Computed values

EuCd [R-3m] | DFT (PBEsol) | density: 7.370 g/cm3 | average nearest-neighbor distance: 3.313 Å | lattice constant a: 3.678 Å | lattice parameter c: 15.26 Å | mean Eu-site bond distance (CN = 6): 3.313 Å
TaNbC [P2<sub>1</sub>/m] | DFT (PBE) | density: 11.25 g/cm3 | average nearest-neighbor distance: 2.195 Å | lattice constant a: 4.973 Å | length of lattice vector b: 3.130 Å | lattice parameter c: 10.85 Å | conventional-cell β: 90.01 degrees
titanium(IV) sulfide [Pa-3] | PBE+D3(BJ) | density: 3.554 g/cm3 | average nearest-neighbor distance: 2.437 Å | lattice constant a: 5.938 Å | shortest interatomic distance involving Ti: 2.437 Å [lab value: TiS2 (P-3m1): density 3.21 g/cm³ (polycrystal)]
rhombohedral perovskite BiAlO<sub>3</sub> | DFT (PBEsol) | density: 8.573 g/cm3 | average nearest-neighbor distance: 1.974 Å | lattice constant a: 5.363 Å | lattice parameter c: 13.25 Å | mean Al-site bond distance (CN = 6): 1.923 Å [lab value: density 8.201 g/cm³ (perovskite, from unit-cell volume), a = 5.375, c = 13.391 Å (powder)]
SnCdO<sub>2</sub> [P4/nmm] | rev-vdW-DF2 | density: 6.117 g/cm3 | average nearest-neighbor distance: 2.267 Å | lattice constant a: 4.173 Å | lattice parameter c: 8.203 Å | mean Cd-site bond distance (CN = 4): 2.196 Å
InAlO<sub>3</sub> [I4/mcm] | DFT (PBE) | density: 6.139 g/cm3 | average nearest-neighbor distance: 1.957 Å | lattice constant a: 5.332 Å | lattice parameter c: 7.222 Å | mean In-site bond distance (CN = 4): 2.235 Å
NbHfPb$_2$O$_6$ [P4/mmm] | DFT (PBEsol) | density: 9.554 g/cm3 | average nearest-neighbor distance: 2.196 Å | lattice constant a: 4.078 Å | lattice parameter c: 8.169 Å | mean Pb-site bond distance (CN = 12): 2.886 Å
NiBr<sub>3</sub> [R-3] | rev-vdW-DF2 | density: 5.063 g/cm3 | average nearest-neighbor distance: 2.440 Å | lattice constant a: 6.204 Å | lattice parameter c: 17.61 Å | mean Ni-site bond distance (CN = 6): 2.443 Å